Compound, Space group, Case, expt., Method, Remark, Result
tetragonal TiGeO₄, "P4̄m2, #115", at p = 2 GPa, -, SevenNet-0 (machine-learned potential), -, cell volume per atom 10.2 Å3/atom
Ba2TeO5, C2/c, -, -, HSE06@PBE, -, calculated E_gap 4.14 eV
rock-salt AgCl, Fm-3m, +2.4% biaxial strain in the (111) plane, -, DFT (r2SCAN), -, lowest Γ-point phonon frequency excluding acoustic modes (imaginary reported as negative) 108.2 cm⁻¹
GaN, -, "(0001) biaxial strain, ε = -0.5%", -, GFN1-xTB (tight binding), -, strain energy 0.438 meV/atom; mean in-plane stress (negative in compression) -1.081 GPa
hexagonal CsBa₂PI₂, "P6̄m2, #187", -, -, DFT (LDA), -, calculated E_gap 0.99 eV
cubic HfNiGe, "F4̄3m, #216", -, -, DFT (r2SCAN), without LO-TO splitting, highest phonon wavenumber at q = 0 (without LO–TO splitting) 248 cm⁻¹
L12 ScPt3, Pm-3m, -, volume 15.50 Å³/atom (diffraction), AM05, -, cell volume per atom 15.4 Å3/atom
monoclinic Cd₄S₂SeTe, "Cm, #8", under uniaxial strain of -1.5% in the [010] direction, -, HSE06@PBE, -, calculated smallest direct gap 1.125 eV
rhombohedral YInSc₂O₆, "R32, #155", -, -, SevenNet-0 (machine-learned potential), without LO-TO splitting, highest phonon wavenumber at q = 0 (without LO–TO splitting) 634 cm⁻¹
Nb2TiVO8, Cm, -, -, DFT (r2SCAN), -, density of states within about 0.4 eV of the Fermi energy 0.287 states/eV per atom; spin polarization P close to the Fermi level 49.57 %; largest atomic spin magnetic moment 1.386 μ_B
rhombohedral MgZnGe₂O₆, "R3, #146", -, -, DFT-PBEsol, -, E_form -1.94 eV/atom
InN, -, -, volume 15.39 Å³/atom (diffraction), DFT-PBEsol, -, cell volume per atom 15.5 Å3/atom
hexagonal Ti, "P6/mmm, #191", "(112̄0) biaxial strain, ε = -1.6%", unstrained Ti (P63/mmc): volume 17.66 Å³/atom (diffraction), GFN1-xTB (tight binding), -, cell volume per atom 17.9 Å3/atom
NbZrCrN3, I4mm, +1% biaxial strain in the (001) plane, -, DFT-PBE, -, cell length a 3.173 Å; c-axis length 13.11 Å; ρ_calc 6.996 g/cm3; mean nearest-neighbour distance 2.085 Å; shortest bond length from Zr to its first coordination sphere 2.119 Å; longest Zr bond length in the first coordination shell 2.309 Å
tetragonal ZnFeO₂, "P4/mmm, #123", -, -, PET-OMat-S (machine-learned potential), -, cell volume per atom 10.5 Å3/atom
monoclinic Sn₂Ge₃S₂Te₃, "Cm, #8", -, -, DFT (r2SCAN), -, cell length a 7.741 Å; b 4.161 Å; c-axis length 16.97 Å; ρ_calc 5.510 g/cm3; mean nearest-neighbour distance 2.709 Å; β (conventional cell) 95.77 degrees
orthorhombic KRb₃Ni₂O₄, "Amm2, #38", "(001) biaxial strain, ε = -2.4%", -, SevenNet-l3i5 (machine-learned potential), -, strain energy 3.989 meV/atom; mean in-plane stress (negative in compression) -1.218 GPa
trigonal Na₃LiS₄, "P3m1, #156", "(0001) biaxial strain, ε = -2%", -, DFT-PBEsol, -, cell length a 4.258 Å; c-axis length 20.08 Å; ρ_calc 2.151 g/cm3; mean nearest-neighbour distance 2.465 Å; shortest bond length from Na to its first coordination sphere 2.686 Å; longest Na bond length in the first coordination shell 2.875 Å
tetragonal PbTiO₃, -, "(001) biaxial strain, ε = +2.4%", -, DFT (LDA), -, strain energy 12.39 meV/atom; mean in-plane stress (negative in compression) 7.014 GPa
Mo2Fe2NiSi4, P3m1, -, -, MACE-MPA-0 (machine-learned potential), -, elastic constant C44 37.86 GPa
rhombohedral Mo₃Sb₂, "R3̄m, #166", at p = 9 GPa, -, RPBE, -, density of states within about 0.2 eV of the Fermi energy 0.760 states/eV per atom
tetragonal MgZnO₂, "P4/mmm, #123", "(001) biaxial strain, ε = +3%", -, LAK, -, cell volume per atom 10.1 Å3/atom
cubic Nb₆BiSb, "Pm3̄, #200", -, -, PET-MAD-S 1.6 (machine-learned potential), -, shear modulus (VRH average) 81.52 GPa; aggregate Young's modulus Y (VRH) 206.7 GPa; elastic constant C11 280.0 GPa; elastic constant C12 82.26 GPa; elastic constant C44 71.64 GPa; Poisson's ratio from the Hill-averaged bulk and shear moduli 0.268
trigonal InGaAsP, "P3m1, #156", -, -, DFT-PBE, -, E_form -0.28 eV/atom